r²SCAN gives BaNbO3 (P63/mmc) a volume of 14.6 Å³ per atom. As measured, BaNbO3 (Pm-3m) has a volume of 13.18 Å³/atom (diffraction).